Computed values

| compound | space group | case | theory | result | measured |
|---|---|---|---|---|---|
| Co₃PtSi₄ | R3, #146 | - | DFT (r2SCAN) | density of states within about 0.2 eV of the Fermi level 0.424 states/eV per atom | - |
| Ge₆SiC | R3m, #160 | uniaxially strained by -1% along [0001] | hybrid DFT (HSE06) | density of states within about 0.2 eV of the Fermi level 0.055 states/eV per atom; energy relative to the unstrained cell 1.212 meV/atom; uniaxial stress, positive in tension -1.972 GPa | - |
| SrNiSi | P4/nmm, #129 | - | MS-PBEl | density of states within about 0.2 eV of the Fermi level 0.606 states/eV per atom | - |
| AgZrRuRh | F4̄3m, #216 | - | rSCAN | density of states within about 0.2 eV of the Fermi level 1.060 states/eV per atom; mean Fermi velocity 2.703 10⁵ m/s | - |
| TiNb₂MoN₄ | P3m1, #156 | - | hybrid DFT (HSE06) | density of states within about 0.2 eV of the Fermi level 0.297 states/eV per atom | - |
| SrRuNi | Imma | - | DFT (r2SCAN) | density of states within about 0.2 eV of the Fermi level 0.881 states/eV per atom | - |
| HgCdSTe | R3m, #160 | at the lattice parameters of HgZnSTe | DFT (PBEsol) | density of states within about 0.2 eV of the Fermi level 0.054 states/eV per atom | - |
| Ag₄CaSb₂ | R3̄m, #166 | - | HSE12s+SOC | density of states within about 0.2 eV of the Fermi level 0.092 states/eV per atom | - |
| Ta5VC3 | P3m1 | - | hybrid DFT (HSE06) | density of states within about 0.2 eV of the Fermi level 0.234 states/eV per atom | - |
| Al₄N₃As | Pmm2, #25 | - | hybrid DFT (HSE06) | density of states within about 0.2 eV of the Fermi level 0.086 states/eV per atom | - |
| Pt₂CuAl | P4/mmm, #123 | - | DFT (r2SCAN) | density of states within about 0.2 eV of the Fermi level 0.186 states/eV per atom; mean Fermi velocity 6.707 10⁵ m/s; Drude plasma energy (mean over directions) 4.320 eV; Drude plasma energy (in the basal plane) 3.798 eV; Drude plasma energy (along c) 5.210 eV; resistivity times mean free path, ρλ (mean over directions) 20.69 10⁻¹⁶ Ω m² | - |
| AlHfIr₂ | Fm3̄m, #225 | at the lattice parameters of MgHfIr₂ | AM05 | density of states within about 0.2 eV of the Fermi level 0.900 states/eV per atom; mean Fermi velocity 3.085 10⁵ m/s | - |
| FeB | Cmcm, #63 | under +6.75% shear between [100] and [001] | DFT (r2SCAN) | density of states within about 0.2 eV of the Fermi level 0.476 states/eV per atom; mean Fermi velocity 3.821 10⁵ m/s; spin polarisation near the Fermi level -47.52 %; largest spin moment on one atom 2.029 μB; energy relative to the unstrained cell 24.15 meV/atom; shear stress 14.15 GPa | unstrained FeB (Pnma): ordered moment = 1.1 μB (for Fe, 4 K, magnetisation) |
| Hf₃ZrAl₂ | P3̄m1, #164 | at the lattice parameters of Hf₃NbAl₂ | v2-sregTM | density of states within about 0.2 eV of the Fermi level 0.882 states/eV per atom | - |
| TiZnGe | P6̄m2, #187 | - | DFT (r2SCAN) | density of states within about 0.2 eV of the Fermi level 0.663 states/eV per atom; mean Fermi velocity 3.412 10⁵ m/s; Drude plasma energy (mean over directions) 4.098 eV; Drude plasma energy (in the basal plane) 3.405 eV; Drude plasma energy (along c) 5.216 eV; resistivity times mean free path, ρλ (mean over directions) 12.16 10⁻¹⁶ Ω m² | - |
| Re₅Ga | Cmmm, #65 | ε_biax = +3% in the (100) plane | LDA (VWN) | density of states within about 0.2 eV of the Fermi level 1.050 states/eV per atom | - |
| Au₃Zn₂Al | Cmmm, #65 | at 7.5 GPa | hybrid DFT (HSE06) | density of states within about 0.2 eV of the Fermi level 0.162 states/eV per atom | - |
| RhAl | P4mm | - | mBEEF | density of states within about 0.2 eV of the Fermi level 0.518 states/eV per atom | - |
| Na2IrNi | R3m | - | r²SCAN+rVV10 | density of states within about 0.2 eV of the Fermi level 0.637 states/eV per atom; mean Fermi velocity 2.108 10⁵ m/s; spin polarisation near the Fermi level -67.29 %; largest spin moment on one atom 0.782 μB | - |
| Nb2Ru2CN2 | Imm2 | - | DFT (PBEsol) | density of states within about 0.2 eV of the Fermi level 0.505 states/eV per atom | - |
| CoNi₂Ga | P4/mmm, #123 | uniaxially strained by -2% along [001] | r²SCAN+rVV10 | density of states within about 0.2 eV of the Fermi level 0.589 states/eV per atom; mean Fermi velocity 2.874 10⁵ m/s; spin polarisation near the Fermi level -63.73 %; largest spin moment on one atom 1.788 μB; energy relative to the unstrained cell 1.943 meV/atom; uniaxial stress, positive in tension -2.678 GPa | - |
| C15b Laves phase MgCu₄Sn | - | - | r²SCAN+rVV10 | density of states within about 0.2 eV of the Fermi level 0.142 states/eV per atom | - |
| NiCu | Pmma, #51 | - | r²SCAN+rVV10 | density of states within about 0.2 eV of the Fermi level 1.050 states/eV per atom; mean Fermi velocity 2.474 10⁵ m/s | - |
| TaNbIn | I4mm, #107 | - | DFT (r2SCAN) | density of states within about 0.2 eV of the Fermi level 0.673 states/eV per atom; mean Fermi velocity 4.049 10⁵ m/s; Drude plasma energy (mean over directions) 4.271 eV; Drude plasma energy (in the basal plane) 4.938 eV; resistivity times mean free path, ρλ (mean over directions) 12.72 10⁻¹⁶ Ω m²; resistivity times mean free path, ρλ (in the basal plane) 9.458 10⁻¹⁶ Ω m² | - |